DFT results

With PBEsol, we obtain for strontium-site lanthanum (LaSr) in tetragonal SrCr₂P₂ (space group I4/mmm) (1 out of 5) an a-axis length of 3.722 Å, a c-axis lattice parameter of 12.21 Å, an average nearest-neighbor distance at the 8-coordinate dopant site of 3.106 Å and a lattice volume change on a per-atom basis of -0.842 %.
Calculations on Co3Cu4 (space group Imm2) with PBEsol yield a density of states within about 0.2 eV of the Fermi energy of 0.919 states/eV per atom, a DOS spin polarization near E_F of -62.24 %, a G_Hill of 75.81 GPa, a modulus of elasticity (Hill average) of 201.1 GPa, a largest single-site spin moment (m_max) of 1.601 μB and a Poisson's ratio from the Hill-averaged bulk and shear moduli of 0.326.
Calculations on a neutral vacancy on the manganese sublattice (VMn) (site 1 of 2) in orthorhombic Cs₂Mn₃Se₄ (space group Ibam) (36-site supercell) with PBEsol+DMFT (remark: not the ground state) yield a largest lasting magnetic moment of any d shell in the paramagnetic regime of 4.776 μB and a largest equal-time local magnetic moment of any d shell of 4.800 μB.
With rVV10, we obtain for a sheet of monoclinic Hf₂Zr₂TiSe₁₀ (space group Cm) (2L) an IP of 5.58 eV.
Calculations on melilite-type strontium magnesium disilicate with HSE06 yield an a-axis length of 8.019 Å and a c-axis lattice parameter of 5.177 Å. Experiment gives Sr2MgSi2O7 (P-421m) a = 8.01, c = 5.164 Å (powder X-ray diffraction).
Calculations on selenium-site bromine (BrSe) (6-fold site) in rhombohedral Bi₃Se₄ (space group R3̄m) (1 out of 16) with r2SCAN+D3(BJ) yield an a-axis length of 4.360 Å, a c-axis lattice parameter of 37.55 Å, an average nearest-neighbor distance at the 6-coordinate dopant site of 3.180 Å and a lattice volume change on a per-atom basis of 1.002 %.
Calculations on rhombohedral CdHg₂ZnS₄ (space group R3m) with rMS-RPBEl yield a computed largest gap near E_F of 0.531 eV and a computed HOMO-LUMO energy gap ΔE_HL of 0.531 eV.
With r2SCAN, we obtain for the (0001) surface of Ta2Mo3 (space group R-3m) (4.6 Å film) an average nearest-neighbor distance of 2.521 Å, a slab thickness d between the centres of the outermost atoms of 3.282 Å and a shortest nearest-neighbor distance of 2.467 Å.
With r2SCAN, we obtain for orthorhombic YTiVIr₂ (space group F222) an a-axis length of 5.973 Å, a b of 5.977 Å, a c-axis lattice parameter of 10.38 Å, a calculated density of 10.26 g/cc, an average nearest-neighbor distance of 2.638 Å and an average distance d_avg from Y to the 16 nearest atoms of 3.299 Å.
With LDA, we obtain for germanium-site indium (InGe) in tetragonal SrPdCuGe₂ (space group I4̄m2) (1 out of 10) a density of states within about 0.4 eV of the Fermi energy of 0.438 states/eV per atom.
Calculations on tetragonal AgBiOSe (space group P4/nmm) with PBEsol (remark: without LO-TO splitting) yield a top zone-centre optical mode of 397 1/cm.
With PBEsol, we obtain for tetragonal MoWB (space group P4/mbm) a formation energy per atom of -0.34 eV atom⁻¹.